Simulation summary

cubic Cu4InSb (space group F-43m, no. 216) was studied in MACE-MPA-0 (machine-learned potential), where its formation energy equals 0.05 eV per atom. Within DFT-PBEsol, tetragonal ordered Hf0.5Ti0.5Fe2Al (space group P4/mmm, no. 123) (m/n superlattice, m = 1, n = 1) is found to have a volume of 12.5 Å³ per atom. Within DFT-r2SCAN, tetragonal Rb2CuAuC4 (space group P4/mmm, no. 123) (m/n superlattice, m = 3, n = 3) is found to have a formation energy of 0.12 eV per atom. Within DFT-HSE06, cubic TaCo2 (space group Fd-3m, no. 227) is found to have a computed band gap of 0.00 eV. Within DFT-r2SCAN, tetragonal LiIn2AsS2 (space group I-4m2, no. 119) is found to have a computed band gap of 1.14 eV. 2H-chromium disulfide (space group P63/mmc, no. 194) was studied in rev-vdW-DF2, where its formation energy equals -0.83 eV per atom. Within PET-OMat-S (machine-learned potential), hexagonal Fe2MnPt (space group P-6m2, no. 187) is found to have a bulk modulus of 330 GPa. In the lab, BaN2 (C2/c) shows a = 7.171, b = 4.395, c = 7.236 Å (powder X-ray diffraction, on the paper's own axes). Within DFT-r2SCAN, BaN2 (space group C2/c) is found to have a density of 4.968 g/cm³, a mean distance to the nearest neighbour of 1.699 Å, a lattice constant a of 7.154 Å, a lattice constant b of 4.396 Å, a lattice constant c of 7.270 Å and a β of the conventional cell of 104.8 °. trigonal Hf4AgHgN2 (space group P-3m1, no. 164) (m/n superlattice, m = 2, n = 2) was studied in LDA+SOC (remark: doubtful: it includes the strain energy of another functional's geometry), where its formation energy equals -1.18 eV per atom. Within r²SCAN+SOC, tetragonal Ta2WAl (space group P4/mmm, no. 123) is found to have a formation energy of -0.16 eV per atom. Within DFT-PBEsol, tetragonal RhAuIn4 (space group P4/mmm, no. 123) is found to have a formation energy of -0.28 eV per atom. tetragonal ordered ScHf0.5Zr0.5N2 (space group P4/mmm, no. 123) (m/n superlattice, m = 1, n = 1) was studied in PET-OMAD-S (machine-learned potential), where its formation energy equals -2.09 eV per atom.